Calculated properties

CrSb3S8 (space group No. 166) was studied in r2SCAN+rVV10, where its electronic DOS in a window of about ±0.4 eV centered on the Fermi energy equals 0.287 states/eV per atom, its electron spin polarization in an energy window around EF equals -9.15 % and its largest atomic spin magnetic moment equals 2.583 Bohr magnetons.
Zr2Pd4ZnAl (space group P-3m1) was studied in r2SCAN+rVV10, where its electronic DOS in a window of about ±0.4 eV centered on the Fermi energy equals 0.547 states/eV per atom.
Within SCAN+rVV10, BaMoSbO6 (space group No. 149) is found to have an electronic DOS in a window of about ±0.4 eV centered on the Fermi energy of 0.247 states/eV per atom.
Within SCAN, neutral V_Ru in Nb3MoRu2 (space group No. 123) (calculated in a cell of 24 atoms) is found to have an electronic DOS in a window of about ±0.4 eV centered on the Fermi energy of 0.659 states/eV per atom.
Within rVV10, TaNb2MoS8 (space group No. 187) is found to have an electronic DOS in a window of about ±0.4 eV centered on the Fermi energy of 0.519 states/eV per atom, an electron spin polarization in an energy window around EF of -2.50 % and a largest atomic spin magnetic moment of 0.193 Bohr magnetons.
A neutral Sn-on-In antisite in Zr2InSn (space group P4/mmm) (32-atom cell) was studied in DFT (PBEsol), where its electronic DOS in a window of about ±0.4 eV centered on the Fermi energy equals 0.555 states/eV per atom.
Neutral V_Ir (site 1 of 5) in ordered Hf0.75Ti0.25Ir3 (space group No. 123) (calculated in a cell of 32 atoms) was studied in r2SCAN+SOC, where its electronic DOS in a window of about ±0.4 eV centered on the Fermi energy equals 0.731 states/eV per atom.
Within DFT (PBEsol), neutral V_Zr in ordered Hf0.75Zr0.25C (space group No. 221) (calculated in a cell of 32 atoms) (remark: doubtful: the cell's symmetry or starting geometry may have kept it from a lower structure) is found to have an electronic DOS in a window of about ±0.4 eV centered on the Fermi energy of 0.247 states/eV per atom.
Within DFT (PBEsol), neutral Co_Fe in FeRh4Co (space group No. 47) (calculated in a cell of 48 atoms) (remark: doubtful) is found to have an electronic DOS in a window of about ±0.4 eV centered on the Fermi energy of 1.332 states/eV per atom, an electron spin polarization in an energy window around EF of -2.73 %, a total magnetic moment per cell of 10.92 Bohr magnetons and a largest atomic spin magnetic moment of 2.483 Bohr magnetons.
Within DFT (PBEsol), Sc_Hf in ordered HfTa0.5Nb0.5Ge (space group No. 71) (1 in every 10 substituted) is found to have an electronic DOS in a window of about ±0.4 eV centered on the Fermi energy of 0.528 states/eV per atom.
Within r2SCAN meta-GGA, Sc2PtPd (space group No. 123) is found to have an electronic DOS in a window of about ±0.4 eV centered on the Fermi energy of 0.602 states/eV per atom.
In experiments on Co2FeSi (L2_1 full Heusler, Fm-3m), the ordered moment is 2.6 μB (for Fe, 300 K, XMCD at L2). Within PBEsol+SOC, Co2FeSi (space group No. 221) is found to have an electronic DOS in a window of about ±0.4 eV centered on the Fermi energy of 0.879 states/eV per atom, a largest atomic spin magnetic moment of 2.755 Bohr magnetons and a maximum absolute m_orb over all atomic sites of 0.074 Bohr magnetons.